DFT results

ScBiSeTe2 (R-3m) by r²SCAN+D3(BJ) → ΔEf -0.93 eV per atom
monoclinic aluminum zinc tin nitride (Al2ZnSnN4) (Pm, #6), on the lattice of Sc2ZnSnN4 by PBEsol → bulk modulus 81 GPa
NiAu7 (I4/mmm) by BEEF-vdW → average DOS within approximately ±0.4 eV of the Fermi level 0.448 states/eV per atom
L12 YAl3 (Pm-3m, #221) by PBEsol → average DOS within approximately ±0.2 eV of the Fermi level 0.305 states/eV per atom, average Fermi velocity 8.111 10⁵ m/s
orthorhombic iron palladium aluminum boride (Fe2PdAl2B2) (Cmmm, #65) by PBEsol → average DOS within approximately ±0.2 eV of the Fermi level 0.447 states/eV per atom, spin polarisation near the Fermi level -0.23 %, maximum local spin moment 1.000 μ_B
monoclinic intermetallic Pd3Fe7 (C2/m, #12), spins alternating (010) planes by HSEsol (remark: doubtful: it includes the strain energy of another functional's geometry) → total energy with respect to the ferromagnetically initialised solution 264.5 meV per Fe atom
monoclinic potassium copper gallium fluoride (KCuGaF6) (C2, #5) by HSE06 → calculated bandgap energy 4.65 eV
trigonal intermetallic PdNi4Cu4In3 (P3m1, #156), at 3 GPa by r²SCAN+rVV10 → volume per atom 13.1 Å³ per atom
CaSb (P63/mmc), +3% biaxial strain in the (0001) plane by r²SCAN (remark: doubtful: the k-mesh, or the interpolation on it, may be too coarse) → volume per atom 33.9 Å³ per atom
C10H6N4O4 (Fmmm), at 1 GPa by HSE06+D3(BJ) → volume per atom 9.2 Å³ per atom; vs experiment: C10H6N4O4 (Fmmm) at ambient pressure: volume = 9.86 Å³/atom (293 K, diffraction)
tetragonal intermetallic TiVAl (I4mm, #107) by PBEsol → average DOS within approximately ±0.2 eV of the Fermi level 1.220 states/eV per atom, average Fermi velocity 2.051 10⁵ m/s, spin polarisation near the Fermi level 13.13 %, maximum local spin moment 0.423 μ_B
Gd3S2F4 (I4/mmm), +3% uniaxial strain along [001] by HSE06 → average DOS within approximately ±0.2 eV of the Fermi level 0.142 states/eV per atom, spin polarisation near the Fermi level 48.96 %, maximum local spin moment 7.035 μ_B, E_strain 5.430 meV per atom, axial stress under uniaxial loading (tensile positive) 3.284 GPa